Y3Ga5O12 [Ia-3d]
functional: rev-vdW-DF2
E<sub>form</sub>: -2.71 eV/atom

rock-salt PbTe [Fm-3m]
functional: PBEsol
E<sub>form</sub>: -0.36 eV/atom
experiment: formation enthalpy -70.7 kJ/mol (298 K)

monoclinic I<sub>6</sub>TeTl<sub>2</sub> [P2<sub>1</sub>/c, #14]
functional: HSE06, corrected for spin-orbit coupling
E<sub>form</sub>: -0.37 eV/atom

tetragonal K<sub>2</sub>Se<sub>6</sub>Sn<sub>2</sub>Zn [P4/ncc, #130]
functional: revPBE+D3
E<sub>form</sub>: -0.70 eV/atom

La3S4 [I-43d]
functional: r2SCAN+rVV10
E<sub>form</sub>: -2.50 eV/atom
experiment: formation enthalpy -401 kcal/mol (298 K)

pyrite-type nickel diselenide [Pa-3, #205]
functional: revPBE+D3
remark: D3 may have made this false
E<sub>form</sub>: -0.33 eV/atom
experiment: formation enthalpy -108.78 kJ/mol

cubic SrF2 [Fm-3m]
functional: optB88-vdW
E<sub>form</sub>: -4.19 eV/atom
experiment: formation enthalpy -289 kcal/mol, or -4.18 eV/atom (298 K)

monoclinic praseodymium calcium oxyborate [Cm, #8]
functional: PBE0
E<sub>form</sub>: -3.07 eV/atom

tetragonal C12A7 [I-4, #82]
functional: BEEF-vdW
E<sub>form</sub>: -3.10 eV/atom
experiment: Ca12Al14O33 (I-43d): formation enthalpy -19414 kJ/mol (298 K)

cuprostibite (dicopper antimonide)
functional: r2SCAN, corrected for spin-orbit coupling
E<sub>form</sub>: 0.03 eV/atom
experiment: formation enthalpy -0.0404 eV/atom (298 K)

AsCNb<sub>2</sub> MAX phase
functional: r2SCAN-L
E<sub>form</sub>: -0.69 eV/atom

In6S7 [P21/m]
functional: HSEsol
E<sub>form</sub>: -0.64 eV/atom

hexagonal Mo<sub>3</sub>O<sub>8</sub>Zn<sub>2</sub> [P6<sub>3</sub>mc, #186]
functional: PBE
E<sub>form</sub>: -1.79 eV/atom

rocksalt strontium oxide
functional: vdW-DF-cx
E<sub>form</sub>: -2.90 eV/atom
experiment: formation enthalpy -590.4 kJ/mol, or -3.06 eV/atom (298 K)

cotunnite-type PbBr2 [Pnma]
functional: LAK
E<sub>form</sub>: -1.13 eV/atom
experiment: formation enthalpy -278.7 kJ/mol (standard enthalpy quoted from a thermochemical table)

zincblende mercury selenide
functional: PBE
E<sub>form</sub>: -0.21 eV/atom
experiment: formation enthalpy -57.011 kJ/mol, or -0.29544 eV/atom (α, 298 K)

InVO4 [Cmcm]
functional: revPBE+D3
E<sub>form</sub>: -1.93 eV/atom

Heusler Co<sub>2</sub>SiTi
functional: BEEF-vdW, with its ensemble's spread
E<sub>form</sub>: -0.65 eV/atom
experiment: formation enthalpy -245 kJ/mol (give or take 0.018, at 298 K, by direct synthesis calorimetry)

melilite-type CdGe<sub>2</sub>OS<sub>6</sub>Sr<sub>2</sub>
functional: HSE06+D3
E<sub>form</sub>: -1.40 eV/atom

pyrite-type RhSe2 [Pa-3]
functional: revTPSS
E<sub>form</sub>: -0.37 eV/atom

K3B6O10Cl [R3m]
functional: HSE06+D3
E<sub>form</sub>: -2.53 eV/atom

columbite-type nickel niobate
functional: MS2
E<sub>form</sub>: -2.40 eV/atom

orthorhombic gadolinium manganite [Pnma, #62]
functional: r2SCAN+rVV10
E<sub>form</sub>: -3.04 eV/atom

rocksalt europium selenide
functional: r2SCAN+rVV10
E<sub>form</sub>: -2.35 eV/atom
experiment: formation enthalpy -2.334 eV/atom (298.15 K, derived from mean atomisation enthalpy, Knudsen effusion mass spectrometry)